DFT results

When AgMo [Cmmm] is calculated with DFT (r2SCAN), the lowest zone-centre optic mode frequency (negative when imaginary) is 66.40 cm⁻¹. When silicon diselenide [P3121] (under biaxial strain of -0.5% in the (0001) plane) is calculated with DFT (PBEsol), the lowest zone-centre optic mode frequency (negative when imaginary) is 34.96 cm⁻¹. When CuAu-ordered Ga2PAs (under biaxial strain of -3% in the (001) plane) is calculated with SevenNet-0 (machine-learned potential), the lowest zone-centre optic mode frequency (negative when imaginary) is 98.52 cm⁻¹. We ran DFT (PBEsol) on a sheet of SnS and found that its lowest zone-centre optic mode frequency (negative when imaginary) is 42.09 cm⁻¹. We ran DFT (PBE) on Al2CoTi [P3m1] and found that its lowest zone-centre optic mode frequency (negative when imaginary) is 88.24 cm⁻¹. We ran rev-vdW-DF2 on aluminium phosphide [P63/mmc] and found that its lowest zone-centre optic mode frequency (negative when imaginary) is -124.7 cm⁻¹. When CdLi2SiS4 [I-4] is calculated with MACE-MPA-0 (machine-learned potential), the lowest zone-centre optic mode frequency (negative when imaginary) is 86.41 cm⁻¹. We ran DFT (PBEsol) on a freestanding sheet of WSSe (+3% in-plane biaxial strain) and found that its lowest zone-centre optic mode frequency (negative when imaginary) is 197.8 cm⁻¹. We ran bond-order (force field) on CdZnTe2 [P-4m2] (-0.5% uniaxial strain along [100]) and found that its lowest zone-centre optic mode frequency (negative when imaginary) is 89.09 cm⁻¹. When PbSi4C5 [P3m1] is calculated with DFT (PBEsol), the lowest zone-centre optic mode frequency (negative when imaginary) is 78.63 cm⁻¹. We ran PET-OMAD-S (machine-learned potential) on MoWO4 [Cmmm] and found that its lowest zone-centre optic mode frequency (negative when imaginary) is 134.1 cm⁻¹. We ran DFT-LDA on GePbCSn [R3m] and found that its lowest zone-centre optic mode frequency (negative when imaginary) is 54.06 cm⁻¹. When fluorite CdF2 [Fm-3m] is calculated with DFT (PBE), the lowest zone-centre optic mode frequency (negative when imaginary) is 201.1 cm⁻¹, the relative permittivity εr (electronic contribution, averaged over directions) is 2.818, the isotropically averaged refractive index n(λ → ∞) is 1.679 and the birefringence (ne − no) is 0.000. In the lab, it shows an electronic permittivity of 2.4 and a refractive index of 1.562 (at 589 nm). When HgSiNP [P3m1] is calculated with DFT (PBE), the lowest zone-centre optic mode frequency (negative when imaginary) is 63.16 cm⁻¹. When Ge3Si5 [Amm2] ((100) plane strained biaxially by +2%, remaining dimensions unchanged) is calculated with SevenNet-0 (machine-learned potential), the lowest zone-centre optic mode frequency (negative when imaginary) is 95.18 cm⁻¹. When CoAlCu2 [P4mm] is calculated with EAM (force field) (remark: doubtful: it relaxed to a cell whose proportions differ from the given one's by over 8%), the lowest zone-centre optic mode frequency (negative when imaginary) is 159.1 cm⁻¹. We ran MACE-MPA-0 (machine-learned potential) on ZnGeO2 [Cmc21] and found that its lowest zone-centre optic mode frequency (negative when imaginary) is -135.3 cm⁻¹. We ran PBE+D3(BJ) on InAl3P4 [P-43m] (uniaxial strain ε = +1% along [001]) and found that its lowest zone-centre optic mode frequency (negative when imaginary) is 90.31 cm⁻¹. We ran DFT-LDA on MoSTe [R3m] (under biaxial strain of -3% in the (0001) plane) and found that its lowest zone-centre optic mode frequency (negative when imaginary) is 163.8 cm⁻¹. We ran PET-MAD-S 1.6 (machine-learned potential) on MoHfCaO6 [F-43m] and found that its lowest zone-centre optic mode frequency (negative when imaginary) is -181.3 cm⁻¹. We ran MACE-MPA-0 (machine-learned potential) on Sn2ZnCuO6 [R3] and found that its lowest zone-centre optic mode frequency (negative when imaginary) is 104.4 cm⁻¹. When MoTi [Cmmm] (shear strain of +3.38% between the [100] and [010] directions) is calculated with DFT (PBEsol), the lowest zone-centre optic mode frequency (negative when imaginary) is 174.5 cm⁻¹. We ran DFT-LDA on SnPbSe2 [R-3m] and found that its lowest zone-centre optic mode frequency (negative when imaginary) is 28.52 cm⁻¹. When Zr2As3PS12 [Pm] (shear strain of +1.5% between the [001] and [010] directions) is calculated with r2SCAN+D3(BJ), the lowest zone-centre optic mode frequency (negative when imaginary) is 51.14 cm⁻¹, the relative permittivity εr (electronic contribution, averaged over directions) is 6.275 and the isotropically averaged refractive index n(λ → ∞) is 2.505.